First-principles data

At the HSE06 level, trigonal ordered CdS0.5Te0.5 in P3m1, no. 156 (-0.75% biaxial strain in the (0001) plane) shows a calculated E_g (direct) of 0.648 eV.
According to TPSS, Cs2TiCl3Br3 in R3m (at 3 GPa) has a calculated E_g (direct) of 1.710 eV.
Experimentally, BaSrTi2O6 (alloy, Pm-3m) has a smallest direct gap of 3.96 eV (film, optical transmittance). According to PBE0, BaSrTi2O6 in Pm (+2.4% biaxial strain in the (001) plane) has a calculated E_g (direct) of 4.533 eV.
At the PBE0@PBE level, rhombohedral WZrLi2O6 in R3, no. 146 shows a calculated E_g (direct) of 5.851 eV.
According to GW (G0W0@PBEsol), half-Heusler NiHfSi (+1.5% uniaxial strain along [001]) has a calculated E_g (direct) of 1.761 eV.
In the lab, LiCl (Fm-3m) shows a band gap of 9.4 eV. According to GW (G0W0@PBE), rock-salt LiCl in Fm-3m has a calculated E_g (direct) of 9.167 eV.
As measured, unstrained SiO2 (P42/mnm) has an optical gap of 8.75 eV (single crystal, 290 K, optical absorption threshold). According to GW (G0W0@PBE), stishovite (SiO2) (+3% uniaxial strain along [110]) has a calculated E_g (direct) of 7.604 eV.
According to HSE06, tetragonal AlSiGeTaO8 in I-4m2, no. 119 has a calculated E_g (direct) of 5.893 eV.
At the PBEsol level, orthorhombic BiSbO4 in Cmmm, no. 65 (at 8 GPa) shows a calculated E_g (direct) of 1.966 eV.
At the revPBE level, Al2PAs in R3m (-0.5% biaxial strain in the (0001) plane) shows a calculated E_g (direct) of 2.284 eV.
In the lab, unstrained SnO2 (P42/mnm) shows a band gap of 3.6 eV (300 K, optical). According to HSE06@PBE, rutile SnO2 in P42/mnm (-1% uniaxial strain along [100]) has a calculated E_g (direct) of 2.745 eV.
According to HSE06@PBE, monoclinic Cd2PbSeTe2 in Cm, no. 8 has a calculated E_g (direct) of 1.436 eV.
According to LDA, cubic KCdF3 in Pm-3m has a calculated E_g (direct) of 4.998 eV.
Measurements on unstrained Li2GeTeO6 (R3) find a band gap of 4.65 eV (powder, diffuse reflectance). According to GLLB-SC, Li2GeTeO6 in R3 (-1.5% biaxial strain in the (11-20) plane) has a calculated E_g (direct) of 3.765 eV.
At the HSE06@PBE level, rhombohedral B6P in R-3m, no. 166 (+2% biaxial strain in the (10-10) plane) shows a calculated E_g (direct) of 3.441 eV.
According to r2SCAN+D3(BJ)-ATM, tetragonal ordered Sr0.5Ca0.5TiO3 in I-42m, no. 121 (-3.6% biaxial strain in the (001) plane, other dimensions held) has a calculated E_g (direct) of 2.881 eV.